We ran PBEsol on Pt₆Ge₂Si (space group P-6, No. 174) and found that its calculated density is 16.57 g/cm3, its avg. NN distance r_NN is 2.464 angstrom, its length of lattice vector a is 6.662 angstrom, its unit-cell edge length c is 3.504 angstrom and its mean first-shell distance at the Pt site is 2.706 angstrom.

We ran SevenNet-0 (machine-learned potential) on the lead calcium tantalum oxide PbCaTa₂O₆ (space group P4/mmm, No. 123) (P = 8 GPa) and found that its average volume per atom is 12.7 Å³ per atom.

We ran PBE+D3(BJ) on SnGeSi₆O₁₆ (space group C2, No. 5) (under biaxial strain of +1% in the (010) plane) and found that its electron band mass is 0.79 mₑ.

We ran PBEsol on Ti2CN (space group R-3m) (+2.25% biaxial strain in the (0001) plane) and found that its electronic density of states near the Fermi level (within about 0.2 eV) is 0.313 states/eV per atom and its mean carrier speed at the Fermi energy is 6.131 10⁵ m/s.

We ran PBE on SrCr2Co6P5 (space group Pmmn) and found that its maximum atom-resolved spin moment is 1.220 μ_B.

We ran HSEsol on a sheet of BiSBr (both in-plane lattice constants changed by -1.5%) (remark: doubtful: the k-points may have missed a band edge, or a crossing of bands) and found that its electron affinity (EA) is 4.75 eV.

We ran PBEsol on NiCu9 (space group P-6m2) and found that its average volume per atom is 11.2 Å³ per atom.

When intermetallic La₂Ag₄CaCd (space group P4/mmm, No. 123) is calculated with PBE, the electronic density of states near the Fermi level (within about 0.2 eV) is 0.802 states/eV per atom, the Voigt–Reuss–Hill shear modulus is 13.20 GPa, the isotropic Young's modulus in the Voigt–Reuss–Hill (VRH) scheme is 36.48 GPa, the elastic constant C11 is 70.52 GPa, the elastic constant C12 is 38.22 GPa and the elastic constant C13 is 44.61 GPa.

When Al₆P₂AsSb₃ (space group Pmm2, No. 25) is calculated with PET-OMAD-S (machine-learned potential), the Voigt–Reuss–Hill shear modulus is 31.92 GPa, the isotropic Young's modulus in the Voigt–Reuss–Hill (VRH) scheme is 81.83 GPa, the Poisson's ratio (Hill) is 0.282, the Vickers hardness (empirical model) is 4.820 GPa, the v_L (polycrystal) is 5.337 km s⁻¹ and the speed of sound (shear waves, polycrystal) is 2.941 km s⁻¹.

When TiSi₃O₈ (space group Cmmm, No. 65) is calculated with PBEsol, the lowest optical-branch frequency at the BZ center (negative for an imaginary mode) is 141.8 cm⁻¹ and the average high-frequency dielectric constant is 4.577.

We ran PBE+D3(BJ) on MoCrO₅S (space group Pm, No. 6) (under biaxial strain of -1% in the (001) plane) and found that its lowest optical-branch frequency at the BZ center (negative for an imaginary mode) is 35.68 cm⁻¹.

When Te (space group Pmma, No. 51) is calculated with SevenNet-0 (machine-learned potential) (remark: doubtful: it relaxed to a cell whose proportions differ from the given one's by over 8%), the average volume per atom is 32.7 Å³ per atom. In experiments on Te (P3121), the volume is 33.99 Å³/atom (diffraction).

We ran PBE+D3(BJ) on ordered ReSe₁.₅Te₀.₅ (space group P-3m1, No. 164) (remark: doubtful) and found that its unit-cell edge length c is 26.03 angstrom.

We ran PBEsol on ordered Mg₀.₅Zn₀.₅O (space group P3m1, No. 156) (under biaxial strain of +2% in the (0001) plane) (remark: without LO-TO splitting) and found that its top zone-centre optical mode is 518 cm⁻¹.

When the vanadium tungsten niobium sulfide VW₂NbS₈ (space group Pmm2, No. 25) is calculated with PBE+D3(BJ), the electronic density of states near the Fermi level (within about 0.4 eV) is 0.317 states/eV per atom, the near-E_F spin polarization is -13.21 % and the maximum atom-resolved spin moment is 0.661 μ_B.

We ran HSE03 on a sheet of WTeSe (both in-plane lattice constants changed by +2.25%) and found that its electron affinity (EA) is 3.62 eV.

We ran Stillinger-Weber (force field) on Cd₄Se₂STe (space group Pmm2, No. 25) (-3% [100] uniaxial strain) and found that its total energy per atom referenced to zero strain is 5.946 meV atom⁻¹ and its axial stress under uniaxial loading (tensile positive) is -2.263 GPa.

We ran r2SCAN on zinc-blende SiGe (space group F-43m) and found that its electron band mass is 0.27 mₑ.

When Ge11Si (space group Cm) (-0.5% biaxial strain in the (010) plane) is calculated with Tersoff (force field), the average volume per atom is 22.2 Å³ per atom.

We ran GW (G0W0@PBE) on the lithium strontium gallium phosphide LiSrGaP₂ (space group I-4m2, No. 119) (+2% [110] uniaxial strain) and found that its calculated min. direct gap is 1.367 eV.

We ran PBEsol on intermetallic ErHf (space group P-6m2, No. 187) and found that its length of lattice vector a is 3.264 angstrom, its unit-cell edge length c is 5.233 angstrom, its calculated density is 11.89 g/cm3 and its avg. NN distance r_NN is 3.225 angstrom.

When Al2SSe2 (space group P3m1) (at 3 GPa) is calculated with B3PW91, the calculated min. direct gap is 2.359 eV.

We ran HSE03 on marcasite FeS₂ and found that its calculated bandgap energy is 1.81 eV.

When rutile-type PdF2 (space group P42/mnm) is calculated with PBEsol, the average volume per atom is 13.4 Å³ per atom. As measured, PdF2 (P42/mnm) has a volume of 13.64 Å³/atom (diffraction).

We ran PBEsol on the hafnium tin oxide HfSnO₄ (space group P-42₁m, No. 113) (remark: without LO-TO splitting) and found that its top zone-centre optical mode is 770 cm⁻¹.

When the zirconium tin sulfide ZrSnS₄ (space group P3m1, No. 156) is calculated with PBE+D3(BJ), the enthalpy of formation is -1.09 eV/atom.

When fcc Co is calculated with PBEsol, the bulk modulus is 242 GPa. As measured, it has a bulk modulus of 187 GPa (fcc).

We ran CHGNet 0.3.0 (machine-learned potential) on the tungsten chromium oxide WCrO₆ (space group Fm-3m, No. 225) and found that its Voigt–Reuss–Hill shear modulus is 63.40 GPa, its isotropic Young's modulus in the Voigt–Reuss–Hill (VRH) scheme is 170.2 GPa, its elastic constant C11 is 363.0 GPa, its elastic constant C12 is 87.89 GPa, its elastic constant C44 is 35.50 GPa and its Poisson's ratio (Hill) is 0.342.

We ran GFN1-xTB (tight binding) on Ga₃AlP₂As₂ (space group Pmm2, No. 25) and found that its average volume per atom is 22.7 Å³ per atom.

We ran PBEsol on the lutetium cadmium aluminum carbide LuCdAlC₂ (space group P-4m2, No. 115) and found that its calculated min. direct gap is 1.163 eV.

When 4H-ZnS (space group P6₃mc, No. 186) is calculated with PBEsol, the orientationally averaged effective hole mass (harmonic average) is 0.391 mₑ. In the lab, ZnS (phase not stated) shows a hole mass of 0.58 m_e (300 K, zincblende and wurtzite not distinguished).

When the lithium gallium sulfide LiGaS₂ (space group R3m, No. 160) is calculated with SevenNet-0 (machine-learned potential), the average volume per atom is 20.7 Å³ per atom. Experiment gives LiGaS2 (Pna21) a volume of 20.01 Å³/atom (diffraction).